DFT results

According to PBEsol, La2AsSb [P4/mmm] has a mean atomic volume of 31.1 Å3/atom.

According to N12, pyrite-type SiN2 (uniaxial strain ε = -1% along [111]) has an ε(0) of 11.0.

According to SevenNet-l3i5 (machine-learned potential), Zn2SrMgO4 [I-42m] (remark: without LO-TO splitting) has a highest-frequency Γ mode without LO–TO splitting of 531 cm-1.

At the B3LYP level, AlIn2Sb3 [Imm2] shows a computed bandgap of 1.03 eV.

According to r2SCAN, AlInGa2N2As2 [Pm] has a D_calc of 5.513 g/cc, a mean NN distance of 2.109 Å, an a-axis length of 5.912 Å, a cell parameter along the b axis of 3.666 Å, a c lattice constant of 6.382 Å and a cell angle beta (conventional cell) of 91.21 °.

According to r2SCAN, NiZr2S4 [Cm] has a computed bandgap of 0.18 eV.

According to r2SCAN, InB3Sb2As2 [Amm2] (-3% isotropic strain within the (001) plane) has an average DOS within approximately ±0.2 eV of the Fermi level of 0.182 states/eV per atom, an elastic strain energy of 17.63 meV per atom and an average of the two in-plane principal stresses (tension taken as positive) of -5.189 GPa.

At the r2SCAN level, cadmoselite (cadmium(II) selenide) (P = 2 GPa) shows an a-axis length of 4.291 Å, a c lattice constant of 7.005 Å, a D_calc of 5.690 g/cc, a mean NN distance of 2.626 Å, a shortest Se–neighbor distance in the first coordination shell of 2.626 Å and a maximum first-shell bond length around selenium of 2.631 Å. When CdSe (hexagonal, P63mc) at ambient pressure is measured, the density is 5.67 g/cm³. When CdSe (wurtzite, P63mc) at ambient pressure is measured, a = 4.298, c = 7.015 Å (298 K).

At the HISS level, Pt6Co2FeHf3 [C2/m] (remark: doubtful) shows an excess enthalpy over a mechanical mixture of P4/mmm HfCoPt2 and P4/mmm HfFePt2 of 6.427 meV per atom.

At the r2SCAN level, In2Au3Sb5 [R3m] shows an average DOS within approximately ±0.2 eV of the Fermi level of 0.524 states/eV per atom.

According to MACE-MPA-0 (machine-learned potential), Ga2AlAg3O6 [C2/m] has a minimum optical phonon frequency ω_min at the Γ point (imaginary modes negative) of 90.59 cm-1.

At the r2SCAN level, delafossite copper(I) gallium oxide shows a mean atomic volume of 10.9 Å3/atom. When CuGaO2 (R-3m) is measured, the volume is 11.32 Å³/atom (diffraction).

At the WC level, half-Heusler PtErSb shows an average DOS within approximately ±0.2 eV of the Fermi level of 5.919 states/eV per atom, a Fermi velocity averaged over the Fermi surface of 0.381 10⁵ m/s, a spin polarization P close to the Fermi level of -94.81 % and a maximum spin magnetic moment on a single atom of 2.607 Bohr magnetons.

At the PET-OMat-S (machine-learned potential) level, In2Pd [I4/mcm] shows an elastic stiffness c44 of 18.66 GPa, a VRH Poisson's ratio of 0.398, an aggregate compressional wave velocity VP of 3.280 km s⁻¹, a S-wave velocity of the polycrystalline material of 1.352 km s⁻¹ and an elastic-constant Debye temperature TD of 164.3 K.

At the LDA level, KCsTe [R-3m] (remark: without LO-TO splitting) shows a highest-frequency Γ mode without LO–TO splitting of 122 cm-1.

According to PET-MAD-S 1.6 (machine-learned potential), α-ThSi2-type lanthanum digermanide has a minimum optical phonon frequency ω_min at the Γ point (imaginary modes negative) of -29.83 cm-1.

According to PET-OMat-S (machine-learned potential), ordered Ta0.5Nb0.5Co3 [Fm-3m] (+2% isotropic strain within the (110) plane) has an elastic strain energy of 12.20 meV per atom and an average of the two in-plane principal stresses (tension taken as positive) of 7.747 GPa.

According to PET-OMAD-S (machine-learned potential), niobium trialuminide [P4/mmm] has an elastic stiffness c44 of 27.84 GPa, a VRH Poisson's ratio of 0.364, an aggregate compressional wave velocity VP of 5.774 km s⁻¹, a S-wave velocity of the polycrystalline material of 2.667 km s⁻¹ and an elastic-constant Debye temperature TD of 352.3 K.

According to TPSS, cubic perovskite MoBaO3 (+3.6% isotropic strain within the (001) plane) has a mean atomic volume of 14.0 Å3/atom.

According to PBEsol, NbRu2Pt [C2/m] has a mean atomic volume of 14.5 Å3/atom.

According to HSE06, InMnAgTe3 [P1] (-1.5% isotropic strain within the (100) plane) has a computed bandgap of 1.35 eV.

At the r2SCAN+D3(BJ) level, ReWMoS5Te [Cm] shows an average DOS within approximately ±0.4 eV of the Fermi level of 0.314 states/eV per atom, a maximum phonon frequency at Γ (simulation cell) of 423.0 cm-1 and an excess enthalpy over a mechanical mixture of Cm Mo2ReS5Te and Cm W2ReS5Te of -7.793 meV per atom.

According to HSE06, VTiP [P-62m] has an average DOS within approximately ±0.2 eV of the Fermi level of 0.885 states/eV per atom.

According to DD-RSH-CAM, CuScOTe [P4/nmm] has a computed bandgap of 1.36 eV.

According to HSE06, PdRhSc2 [Fm-3m] (remark: without LO-TO splitting) has a highest-frequency Γ mode without LO–TO splitting of 262 cm-1.

According to r2SCAN, LaNi4Sn [Cmmm] has a ΔEf of -0.33 eV per atom.

According to r2SCAN, HgTl2PbCl4 [C2/m] (-1% biaxial strain in the (100) plane) has an elastic strain energy of 0.477 meV per atom and an average of the two in-plane principal stresses (tension taken as positive) of -0.246 GPa.

According to r2SCAN, PdNiMg2 [Fm-3m] has an average DOS within approximately ±0.2 eV of the Fermi level of 0.507 states/eV per atom and a Fermi velocity averaged over the Fermi surface of 5.819 10⁵ m/s.

At the HSE06 level, ordered TiSnTe1.5S0.5Se2 [P1] (applied [010]–[001] shear of +3.6%) shows a computed bandgap of 0.93 eV.

At the PBEsol level, ordered ZrZnAl0.5In1.5 [Fmmm] shows an average DOS within approximately ±0.4 eV of the Fermi level of 0.275 states/eV per atom, a VRH shear modulus G of 64.64 GPa, a modulus of elasticity (Hill average) of 159.9 GPa, a maximum phonon frequency at Γ (simulation cell) of 285.8 cm-1, an excess enthalpy over a mechanical mixture of P4/mmm ZrZnAl2 and P4/mmm ZrZnIn2 of 20.26 meV per atom and a VRH Poisson's ratio of 0.237.

According to r2SCAN-L, TiFe4Si3 [P4/mmm] has an average DOS within approximately ±0.2 eV of the Fermi level of 0.239 states/eV per atom.

According to r2SCAN, FeLaSi3 [I4mm] (remark: without LO-TO splitting) has a highest-frequency Γ mode without LO–TO splitting of 378 cm-1.